First-principles data

crystal & symmetry & system & theory & remark & calculated minimum direct band gap [eV] & lab value \\
\hline
Tl5Cl3Br2 & #12 & (010) facet, t_film = 6.6 Å & DFT-HSE06 & - & 3.640 & - \\
ZnCdS2 & #26 & (110) facet, t_film = 6.8 Å & DFT-HSE06 & - & 2.951 & - \\
YGaN2 & P3m1 & (11-20) surface, 3.5 Å film & HSEsol & - & 2.594 & - \\
Zn2CdPbSe4 & #82 & (100) facet, t_film = 12.2 Å & DFT-PBEsol & doubtful: the cells may differ in a second way, such as a distortion that only some of them made, so their differences needn't come from the stated change & 0.938 & - \\
Ba2SbSnP & P21/m & (100) surface, 22.1 Å film & DFT-HSE06 & - & 0.639 & - \\
NaRhSe2 & R-3m & (11-20) surface, 9.4 Å film & DFT-HSE06 & - & 0.900 & - \\
YO2 & #12 & - & HISS & - & 6.724 & - \\
SnAgBa & #198 & (001) facet, t_film = 7.3 Å & DFT-HSE06 & - & 0.627 & - \\
In2SeS & #31 & (110) facet, t_film = 7.6 Å & DFT-HSE06 & - & 1.458 & - \\
magnesium tungstate & #15 & - & HSEsol & - & 5.466 & MgWO4 (wolframite, monoclinic, P2/c): band gap 4.06 eV \\
TlHCl2 & #11 & - & DFT-HSE06 & - & 4.406 & - \\
AlAuClBr3 & #1 & - & rVV10 & - & 2.735 & - \\
MgCd4O5 & I-4 & (100) surface, 3.9 Å film & HSE03 & - & 1.734 & - \\
In2CuSe3Cl & #8 & (010) facet, t_film = 6.1 Å & DFT-r2SCAN & - & 1.203 & - \\
Ga2In2P3As & - & (11-20) surface slab, thickness t ≈ 10 Å (ordered-cell indices), Sb substitution at the outermost As sites & HISS & - & 2.127 & - \\
La4N2SSe2 & #12 & - & DFT-PBEsol & - & 0.660 & - \\
Zn3Se2Te & #119 & (100) facet, t_film = 8.2 Å & DFT (LDA) & - & 1.508 & - \\
Sc2S2Se & Immm & (100) surface, 3.7 Å film & HSE12s & - & 2.671 & - \\
Zn3S2Te & Imm2 & (010) surface, 11.9 Å film & DFT-PBEsol & - & 1.331 & - \\
Ga2In3As3Sb2 & #44 & (010) facet, t_film = 4.3 Å & DFT-HSE06 & - & 1.038 & - \\
Sr2AsI & - & (11-20) surface slab, thickness t ≈ 9 Å (ordered-cell indices), Sb substitution at the outermost As sites & GW (G0W0 from r2SCAN) & - & 2.447 & - \\
SrAsH & #11 & (110) facet, t_film = 15.8 Å & DFT-HSE06 & - & 1.429 & - \\
BiCuCa & #186 & (10-10) facet, t_film = 8.0 Å & DFT-HSE06 & doubtful & 0.408 & - \\
Bi2SrBaLi2 & #164 & - & r2SCAN+SOC & - & 0.598 & - \\
γ-tellurium dioxide & #19 & - & SG4 & - & 3.314 & TeO2 (alpha-TeO2 (paratellurite), P41212): smallest direct gap 3.79 eV (powder, diffuse reflectance spectroscopy) \\
GaAl2As2Sb & Imm2 & - & DFT-HSE06 & - & 1.696 & - \\
AlInSc2N4 & #123 & (110) facet, t_film = 6.7 Å & HSE12 & - & 1.718 & - \\
TiInTlF6 & #8 & - & DFT-HSE06 & - & 4.191 & - \\
LaNa3Cl6 & #148 & (11-20) facet, t_film = 10.5 Å & DFT-HSE06 & - & 5.715 & - \\
CaWO4 & I41/amd & (100) surface, 7.4 Å film & r2SCAN+rVV10 & - & 5.066 & - \\
Zn2MgP2 & - & (11-20) surface slab, thickness t ≈ 8 Å (ordered-cell indices), Cd substitution at the outermost Zn sites & DFT-HSE06 & - & 1.013 & - \\
Fr2ThI6 & P-3m1 & (10-10) surface, 14.5 Å film & HISS & - & 4.479 & - \\